| Formula | Symmetry | Theory | Result | measured |
|---|---|---|---|---|
| Pb₂MgO₂Cl₂ | C2/m | r2SCAN+rVV10 | principal component of the electric field gradient at the lead site -34.0 ×10²¹ V/m²; asymmetry parameter of the electric field gradient at Pb 0.88; principal component of the electric field gradient at the magnesium site -4.65 ×10²¹ V/m²; asymmetry parameter of the electric field gradient at Mg 0.01; Mg NQCC (absolute value) 22.4 MHz; highest pure quadrupole resonance frequency of magnesium 6.72 MHz | - |
| RbPaV₂O₇ | P4/mmm | r²SCAN | density-of-states mass of conduction electrons 8.3 mₑ; effective density of states in the conduction band at 300 K 6e+20 per cm³; splitting between the lowest CB and the next like-spin CB 0.00 eV; hole effective mass 7.9 mₑ; effective hole mass for density of states calculations 18 mₑ; Nv at 300 K 1.9e+21 per cm³ | - |
| BiHgTeI | P3m1 | r2SCAN+rVV10 | principal component of the electric field gradient at the bismuth site 6.29 ×10²¹ V/m²; asymmetry parameter of the electric field gradient at Bi 0.00; Bi NQCC (absolute value) 64.2 MHz; highest pure quadrupole resonance frequency of bismuth 10.7 MHz; principal component of the electric field gradient at the tellurium site -2.01 ×10²¹ V/m²; asymmetry parameter of the electric field gradient at Te 0.00 | - |
| MoN₂ | P6̄m2 | r²SCAN | shear modulus of elasticity 218 GPa; Young's modulus of elasticity 541 GPa; Poisson coefficient 0.24; calculated density 7.26 g cm⁻³; bulk modulus 337 GPa; universal anisotropy factor AU 0.37 | MoN2 (3-layer polytype, R3m): bulk modulus 77 GPa (powder, 300 K, synchrotron XRD in diamond-anvil cell) |
| ZrCo₂GaAl₄ | I4/mmm | r²SCAN | Zr 4d orbital occupancy per atom 3.4; normalized first moment of the occupied Zr 4d projected density of states about EF -2.19 eV; Co 3d orbital occupancy per atom 8.1; normalized first moment of the occupied Co 3d projected density of states about EF -1.88 eV; Ga 4s orbital occupancy per atom 1.1; normalized first moment of the occupied Ga 4s projected density of states about EF -6.28 eV | - |
| K₂AgVSe₄ | Fddd | r2SCAN+rVV10 shifted to the HSE06 gap | refractive index at 589 nm for light polarized along a 3.12; b-axis refractive index at 589 nm 3.03; index of refraction for c-polarized light (589 nm) 2.94 | - |
| TlCaAcCl₆ | P3̄1c | r2SCAN+rVV10 | principal component of the electric field gradient at the actinium site 13.2 ×10²¹ V/m²; asymmetry parameter of the electric field gradient at Ac 0.00; principal component of the electric field gradient at the chlorine site -3.03 ×10²¹ V/m²; asymmetry parameter of the electric field gradient at Cl 0.18; Cl NQCC (absolute value) 5.98 MHz; highest pure quadrupole resonance frequency of chlorine 3.01 MHz | - |
| FrHTe | Amm2 | r2SCAN+rVV10 | effective mass of electrons along the crystallographic a axis 0.094 mₑ; electron effective mass along c 16 mₑ; electron effective mass along the b axis 17 mₑ | - |
| Pd₁₂GaSb₃ | P4/mmm | r²SCAN | Fermi-level DOS including spin-orbit effects 0.47 per eV per atom | - |
| HfTaMoO6 | P-31c | r2SCAN+U | site-averaged Mo spin moment (incl. induced contributions) 3 μ_B | - |
| Ba₂CaAl₂Sb₄ | C2/m | r2SCAN+rVV10 | density-of-states mass of conduction electrons 0.50 mₑ; effective density of states in the conduction band at 300 K 8.7e+18 per cm³; gap to the next-higher conduction band 0.49 eV; hole effective mass 0.56 mₑ; effective hole mass for density of states calculations 1.3 mₑ; Nv at 300 K 3.8e+19 per cm³ | - |
| Li₁₀Zn₄O₉ | P4₂/nmc | r²SCAN | energy above the ground-state hull 0.0 meV per atom; cohesive energy of the solid 3.94 eV/atom; calculated density 3.65 g cm⁻³ | - |
| Sc₂Ir₂Zn | C2/c | r²SCAN | plasma frequency 2.31 eV; root-mean-square Fermi velocity 3.19 ×10⁵ m/s; ρλ 32.8 ×10⁻¹⁶ Ω m²; smallest intraband plasma frequency 2.14 eV; ħω_p (max) 2.59 eV; ρλ product along the best axis 27.6 ×10⁻¹⁶ Ω m² | - |
| LaIr₂Ga₅ | Immm | r²SCAN | second-order elastic constant C11 154 GPa; second-order elastic constant C12 85.1 GPa; second-order elastic constant C13 55.0 GPa; second-order elastic constant C22 153 GPa; second-order elastic constant C23 83.9 GPa; second-order elastic constant C33 145 GPa | - |
| KYGe₂Cl₈ | P1̄ | r2SCAN+rVV10 | Cl 3p orbital occupancy per atom 5.4; normalized first moment of the occupied Cl 3p projected density of states about the VBM -2.05 eV | - |
| FeCo2GaN | P4/mmm | r²SCAN | density of states at the Fermi level 0.38 per eV per atom | - |
| Y₂NiRh | P4/mmm | r²SCAN | plasma frequency 5.32 eV; root-mean-square Fermi velocity 6.16 ×10⁵ m/s; ρλ 11.3 ×10⁻¹⁶ Ω m²; smallest intraband plasma frequency 4.71 eV; ħω_p (max) 5.60 eV; ρλ product along the best axis 10.7 ×10⁻¹⁶ Ω m² | - |
| Rb₃La₂AcSe₆ | C2/m | r2SCAN + spin-orbit coupling | valence-band spin-splitting energy 0.00 meV; valence-band spin-splitting constant 0.00 eV Å; conduction-electron spin splitting 0.00 meV; spin-splitting strength α in the conduction band 0.00 eV Å | - |
| Ba₂Pt₆ZnB | R3̄m | r²SCAN | absorption cross section per particle volume (C_abs/V) for a small sphere immersed in water, 400 to 700 nm 16 μm²/μm³; absorption cross section per particle volume (C_abs/V) for a small sphere immersed in water, 700 to 1350 nm 4.5 μm²/μm³ | - |
| Hf₆RuBi₂ | P6̄2m | r²SCAN | CIE 1976 lightness 77; CIELAB a* 0.00; colour coordinate b* 2; CIELAB chroma C* 2 | - |
| NaZnVF₆ | P3̄1c | r2SCAN+U | E_f -2.96 eV/atom | - |
| NbV₂Si₆ | C222 | r²SCAN | product of resistivity and electron mean free path along the least favourable axis 20.3 ×10⁻¹⁶ Ω m² | - |
| Rh₆IrPd | P4/mmm | r²SCAN | dNN(Rh–Ir) 2.67 Å; nearest-neighbour Rh–Rh distance 2.67 Å; dNN(Rh–Pd) 2.70 Å | - |
| CsGa₂P₅O₁₆ | Pc | r²SCAN | shear modulus of elasticity 39.1 GPa; Young's modulus of elasticity 96.9 GPa; Poisson coefficient 0.24; calculated density 3.47 g cm⁻³; bulk modulus 60.1 GPa; universal anisotropy factor AU 0.19 | - |
| PbMnF6 | Fm-3m | r2SCAN+U shifted to the HSE06 gap | direct-transition absorption onset at α = 10 × 10⁴ cm⁻¹ 3.97 eV; direct absorption coefficient at 589 nm 0.00 per μm; maximum theoretical PV efficiency for a 0.5-micrometer-thick absorber (direct absorption only) 0.1 % | - |
| CaLaPtAg | Amm2 | r²SCAN | second-order elastic constant C11 99.1 GPa; second-order elastic constant C12 59.1 GPa; second-order elastic constant C13 51.8 GPa; second-order elastic constant C22 87.0 GPa; second-order elastic constant C23 36.9 GPa; second-order elastic constant C33 80.3 GPa | - |
| NiPd₄In₅ | P4/mmm | r²SCAN | dNN(Ni–In) 2.73 Å; dNN(Pd–In) 2.82 Å | - |
| La₃Ni₇Si₄ | C2/m | r²SCAN | density of states at the Fermi level 0.75 per eV per atom | - |
| Rh₃ZnGa₂ | P4/mmm | r²SCAN | CIE 1976 lightness 75; CIELAB a* 0.00; colour coordinate b* 0.00; CIELAB chroma C* 1 | - |
| Fe₂OF₃ | Imma | r2SCAN+U | electron effective mass m* 4.60 mₑ | - |
| La4ThP5 | I4/m | r2SCAN+rVV10 | Th NQCC (absolute value) 733 MHz; highest pure quadrupole resonance frequency of thorium 220 MHz | - |
| Ce(CO₃)F | P6̄2c | r2SCAN+U shifted to the HSE06 gap | RI (long-wavelength limit) 1.70; ε∞ 2.90; index of refraction n for 589 nm light 1.72; long-wavelength refractive-index anisotropy 0.067; birefringence at 589 nm 0.070; Abbe number Vd 75 | refractive index 1.717 (bastnaesite) |